With DFT-r2SCAN, we obtain for a (100) slab of orthorhombic InI (Cmcm) (7.1-Å-thick slab) a mean NN distance of 3.110 Å, a slab thickness between the outermost nuclei of 4.686 Å and a separation of the closest pair of atoms of 2.972 Å.

With DFT-PBEsol, we obtain for Ge2N2O (Cmc21) a volume per atom of 13.8 Å3/atom. When Ge2N2O (Cmc21) is measured, the volume is 13.68 Å³/atom (diffraction).

With WC, we obtain for a (110) film of BaTe (about 10 Å thick, with Cd for the outermost Ba) a CBM depth below vacuum of 5.28 eV.

Calculations on pyrochlore La2Hf2O7 (Fd-3m) with DFT-r2SCAN yield a hole effective mass m_h* harmonically averaged over directions of 0.750 m0 and an ω_max(Γ) of the simulation cell of 755.9 cm-1.

With DFT-r2SCAN, we obtain for orthorhombic In₆P₂Sb₃As (Pmm2) an average distance from Sb to its 4 nearest neighbors of 2.796 Å.

With DFT-PBEsol, we obtain for a 2D sheet of Zr₂S₃Te (remark: doubtful) a density of states within about 0.4 eV of the Fermi energy of 0.153 states/eV per atom.

Calculations on a Si atom occupying an As lattice site (Si_As) in tetragonal In₂PAs (P4̄m2) (1 out of 8) with DFT-PBE yield a cell length a of 4.286 Å, a c lattice constant of 6.073 Å, a mean distance between the dopant and its 4 nearest neighbours of 2.584 Å and a relative change in mean atomic volume of -0.383 %.

Calculations on a (001) slab of CrB-type ZrNi (4.0-Å-thick slab) with DFT-PBEsol yield an E_vac − E_F of 4.01 eV.

Calculations on the (001) surface of PdNiSi2 (P21/m) (17.8 Å film) with DFT-r2SCAN yield an E_vac − E_F of 4.69 eV.

With DFT-PBEsol, we obtain for a (101) slab of LaFe₂P₂ (about 7 Å thick, orientation given in the ordered crystal's axes, with bismuth in place of the outermost phosphorus) a density of states within about 0.2 eV of the Fermi energy of 0.663 states/eV per atom, a degree of spin polarisation around E_F of -34.71 % and a maximum site-projected spin moment of 1.977 Bohr magnetons.

Calculations on orthorhombic TaNb₂Al₉ (Immm) with MACE-MPA-0 (machine-learned potential) yield a Voigt–Reuss–Hill shear modulus of 116.5 GPa, a VRH Young's modulus of 281.4 GPa, a ν_VRH of 0.208, a polycrystalline longitudinal sound velocity of 7.591 km s⁻¹, a transverse wave speed c_T in a polycrystalline solid of 4.608 km s⁻¹ and a θ_D from elastic constants of 609.6 K.

Calculations on a (010) slab of lautite (CuAsS) (3.8-Å-thick slab) with DFT-r2SCAN (remark: doubtful: it includes the strain energy of another functional's geometry) yield an E_surf of 0.42 J/m2.